Simulation summary

Compound, Space group, Case, expt., Theory, Result
C50H60N4S2, P-1, at 2 GPa, "C50H60N4S2 (P-1): a = 7.207, b = 7.742, c = 21.258 Å (293 K, X-ray diffraction, on the paper's own axes)", r²SCAN+D3(BJ), cell parameter a 6.750 Å; b-axis lattice constant 7.253 Å; unit cell dimension c 19.79 Å; density 1.395 g cm⁻³; mean NN distance 1.137 Å; distance from nitrogen to the closest atom in its first coordination shell 1.157 Å
Sn₂ZnO₃, "P2₁/m, no. 11", -, -, r²SCAN+rVV10, cell parameter a 6.023 Å; b-axis lattice constant 3.961 Å; unit cell dimension c 8.684 Å; density 5.660 g cm⁻³; mean NN distance 2.088 Å; lattice parameter β (conventional cell) 96.54 degrees
GaBP₂, "P3m1, no. 156", -1.6% biaxial strain in the (11-20) plane, -, r2SCAN, cell parameter a 3.473 Å; unit cell dimension c 11.65 Å; density 3.845 g cm⁻³; mean NN distance 2.078 Å; distance from gallium to the closest atom in its first coordination shell 2.227 Å; longest Ga bond length in the first coordination shell 2.308 Å
Ni6PtGe4, P3m1, -, -, PBEsol, cell parameter a 3.960 Å; unit cell dimension c 10.47 Å; density 9.785 g cm⁻³; mean NN distance 2.370 Å
Zn3S2Se, P63mc, at 2 GPa, -, r2SCAN, cell parameter a 3.835 Å; unit cell dimension c 18.92 Å; density 4.675 g cm⁻³; mean NN distance 2.332 Å
Ge₂Si₅C, "P3m1, no. 156", at 12 GPa, -, r2SCAN, cell parameter a 3.555 Å; unit cell dimension c 11.99 Å; density 3.766 g cm⁻³; mean NN distance 2.135 Å; distance from carbon to the closest atom in its first coordination shell 1.879 Å; longest C bond length in the first coordination shell 1.879 Å
SnSi₆C₂Ge₅, "R3m, no. 160", at 3 GPa, -, r2SCAN, cell parameter a 3.724 Å; unit cell dimension c 64.20 Å; density 4.358 g cm⁻³; mean NN distance 2.183 Å; distance from silicon to the closest atom in its first coordination shell 1.876 Å; longest Si bond length in the first coordination shell 2.364 Å
ScTa₂Ga₄, "I4/mmm, no. 139", +0.75% biaxial strain in the (001) plane, -, r2SCAN, cell parameter a 6.649 Å; unit cell dimension c 5.475 Å; density 9.408 g cm⁻³; mean NN distance 2.697 Å; distance from gallium to the closest atom in its first coordination shell 2.642 Å; longest Ga bond length in the first coordination shell 2.903 Å
Y₂Ga₄ScAlN₈, "Amm2, no. 38", -3% uniaxial strain along [001], -, HSE06, cell parameter a 6.904 Å; b-axis lattice constant 6.819 Å; unit cell dimension c 8.825 Å; density 5.121 g cm⁻³; mean NN distance 1.982 Å; distance from scandium to the closest atom in its first coordination shell 2.027 Å
W₂VSe₄Te₂, "P3m1, no. 156", -1% biaxial strain in the (0001) plane, -, rVV10, cell parameter a 3.390 Å; unit cell dimension c 20.88 Å; density 7.908 g cm⁻³; mean NN distance 2.619 Å; distance from vanadium to the closest atom in its first coordination shell 2.693 Å; longest V bond length in the first coordination shell 2.696 Å
PdAg₂Sn₄, "C2/m, no. 12", -, -, r2SCAN, cell parameter a 13.05 Å; b-axis lattice constant 4.346 Å; unit cell dimension c 5.721 Å; density 8.423 g cm⁻³; mean NN distance 2.750 Å; lattice parameter β (conventional cell) 104.3 degrees
GeSiC, Ima2, at 9 GPa, -, r2SCAN, cell parameter a 2.567 Å; b-axis lattice constant 5.081 Å; unit cell dimension c 11.66 Å; density 4.922 g cm⁻³; mean NN distance 1.836 Å; distance from silicon to the closest atom in its first coordination shell 1.893 Å
CO₂-I, -, -, "a = 5.56 Å (cubic, molecular centres on fcc lattice), density = 1.56 g/cm³ (solid, solid)", HSE06+D3, cell parameter a 5.684 Å; density 1.592 g cm⁻³; mean NN distance 1.162 Å; distance from oxygen to the closest atom in its first coordination shell 1.162 Å; longest O bond length in the first coordination shell 1.162 Å
C₇H₆N₂, "P2₁, no. 4", at 1 GPa, -, HSE06+D3, cell parameter a 7.288 Å; b-axis lattice constant 5.579 Å; unit cell dimension c 7.533 Å; density 1.468 g cm⁻³; mean NN distance 1.129 Å; distance from nitrogen to the closest atom in its first coordination shell 1.027 Å
InAl₅As₃P₃, "P3m1, no. 156", -, -, HSE06, cell parameter a 3.986 Å; unit cell dimension c 19.59 Å; density 3.496 g cm⁻³; mean NN distance 2.411 Å; distance from indium to the closest atom in its first coordination shell 2.542 Å; longest In bond length in the first coordination shell 2.623 Å
TiW₂Al₆, "C222, no. 21", at 12 GPa, -, r2SCAN, cell parameter a 4.759 Å; b-axis lattice constant 8.218 Å; unit cell dimension c 6.677 Å; density 7.343 g cm⁻³; mean NN distance 2.577 Å; distance from titanium to the closest atom in its first coordination shell 2.650 Å
CsAgCdTe₂, "I-4m2, no. 119", -, -, HSE06, cell parameter a 4.662 Å; unit cell dimension c 15.97 Å; density 5.818 g cm⁻³; mean NN distance 3.124 Å
Ni6CuGe, P-6m2, +1% uniaxial strain along [1-100], -, PBEsol, cell parameter a 4.999 Å; unit cell dimension c 4.029 Å; density 9.366 g cm⁻³; mean NN distance 2.459 Å; distance from germanium to the closest atom in its first coordination shell 2.473 Å; longest Ge bond length in the first coordination shell 2.502 Å
HfZrSn₂S₈, "C2/m, no. 12", -1.2% biaxial strain in the (001) plane, -, r2SCAN, cell parameter a 12.65 Å; b-axis lattice constant 7.256 Å; unit cell dimension c 7.336 Å; density 4.545 g cm⁻³; mean NN distance 2.544 Å; distance from tin to the closest atom in its first coordination shell 2.546 Å
Sc₂BC₂, "I4/mmm, no. 139", -, "a = 3.326, c = 10.674 Å (diffraction)", PBEsol, cell parameter a 3.301 Å; unit cell dimension c 10.61 Å; density 3.582 g cm⁻³; mean NN distance 1.776 Å; distance from carbon to the closest atom in its first coordination shell 1.483 Å; longest C bond length in the first coordination shell 1.483 Å
HgZnSeTe, Pmn21, -, -, r2SCAN, cell parameter a 4.299 Å; b-axis lattice constant 8.750 Å; unit cell dimension c 6.075 Å; density 6.868 g cm⁻³; mean NN distance 2.570 Å
FeCoPtNi, "Pmmm, no. 47", +1% uniaxial strain along [010], -, PBEsol, cell parameter a 3.568 Å; b-axis lattice constant 3.644 Å; unit cell dimension c 3.673 Å; density 12.81 g cm⁻³; mean NN distance 2.550 Å; distance from iron to the closest atom in its first coordination shell 2.550 Å
Sc₃InAl₂N₆, "Amm2, no. 38", -2.4% uniaxial strain along [010], -, HSE06, cell parameter a 4.451 Å; b-axis lattice constant 4.334 Å; unit cell dimension c 13.09 Å; density 5.099 g cm⁻³; mean NN distance 2.091 Å; distance from nitrogen to the closest atom in its first coordination shell 2.014 Å
hexagonal-diamond Ge, -, -, "Ge (P63/mmc): a = 3.986, c = 6.577 Å (nanostructure, synchrotron X-ray diffraction); Ge (phase not stated): density = 5.34 g/cm³ (single crystal, 73 K)", r2SCAN, cell parameter a 3.995 Å; unit cell dimension c 6.597 Å; density 5.289 g cm⁻³; mean NN distance 2.452 Å; distance from germanium to the closest atom in its first coordination shell 2.452 Å; longest Ge bond length in the first coordination shell 2.468 Å